Calculated properties

With r2SCAN, we obtain for the titanium beryllium boride Ti₃BeB₅ (space group R32) (spin-orbit: if heavy) a 300 K resistivity of 8-nm-wide square nanowires from r2SCAN, corrected for spin-orbit interaction where applicable of 19.9 μΩ-cm.
With Boltzmann equation in r²SCAN, we obtain for chalcopyrite CdSiAs2 (space group I-42d) (temperature: 300, grain: 50) a Tr(κL)/3 at 300 K from DFT (r2SCAN) and the Boltzmann transport equation of 7.68 W/m-K, a lattice thermal conductivity along the least conductive direction at 300 K (BTE, r2SCAN) of 7.11 W/m-K, a lattice thermal conductivity anisotropy ratio κ_max/κ_min at 300 K (BTE, r2SCAN) of 1.12, a r2SCAN BTE mode-averaged phonon linewidth normalized by frequency at 300 K of 0.99 %, a proportion of κL due to wave-like phonon tunnelling at 300 K (Boltzmann equation, r2SCAN) of 1.52 % and an average lattice thermal conductivity at 300 K for a grain size of 50 nm (r2SCAN) of 2.4 W/m-K.
With r²SCAN, Reuss's bound at 300 K, we obtain for Ir₇Al intermetallic (space group Fm3̄m) a BR (300 K, r2SCAN) of 333.1 GPa.
With r2SCAN, we obtain for the lithium tungsten nitride Li₃W₂N₄ (space group P6̄m2) a formation energy of -0.77 eV per atom.
With r2SCAN, we obtain for the lanthanum osmium iridium antimonide LaOs₃IrSb₁₂ (space group R3̄) a density of 9.57 g/cm^3, a formation energy with respect to competing phases of -18 meV/atom and an atomisation energy per atom of 4.23 eV per atom.
With HSE06, we obtain for In₄TeSe₂ (space group Pnnm) a calculated energy gap of 0.55 eV.
With r2SCAN, we obtain for the calcium titanium tin oxide CaTi₂SnO₆ (space group Pmc2₁) a density of 4.87 g/cm^3, a formation energy with respect to competing phases of 72 meV/atom and an atomisation energy per atom of 6.11 eV per atom.
With HSE06, we obtain for the mercury zinc sulfide HgZnS₂ (space group R3m) a calculated Eg (direct) of 1.39 eV, a density of 6.00 g/cm^3 and a formation energy with respect to competing phases of 33 meV/atom.
Calculations on Te₃Se (space group C2) with r²SCAN+rVV10 yield a shear elastic modulus of 15 GPa and an elastic modulus (E) of 37 GPa.
Calculations on the magnesium beryllium selenide MgBe₂Se₃ (space group Cc) with r2SCAN yield a largest eigenvalue of κ_lat (r2SCAN, phonon BTE, T = 300 K) of 20.03 W/m-K.
Calculations on Mg₂Cr₂VO₂(PO₄)₃ (space group P1) with r²SCAN+U (remark: the magnetic order is undecided) yield a magnetic moment per atom of 0.00 μ_B/atom.
With HSE06, we obtain for the cesium cadmium gallium fluoride CsCdGaF₆ (space group Pnma) a calculated energy gap of 6.26 eV.
Calculations on the (100) AlGe₂AsO₈ surface (space group Immm) with r2SCAN yield a surface energy of 1.12 J/m^2.
Calculations on the scandium molybdenum oxide ScMoO₂ (space group C2/c) with Boltzmann equation in r²SCAN+U yield a wave-like tunneling fraction of the lattice thermal conductivity at 300 K from the Boltzmann transport equation with r2SCAN+U of 1.00 % and a mean relative phonon linewidth at 300 K (r2SCAN+U) of 1.0 %.
With r²SCAN+rVV10, we obtain for Sb₄Se₅S (space group R3m) a shear elastic modulus of 22 GPa and an elastic modulus (E) of 55 GPa.
Calculations on PdSeS (space group Cc) with HSE06 yield a calculated energy gap of 1.01 eV. In the lab, PdSeS (alloy, Pbca) shows a band gap of 0.65 eV.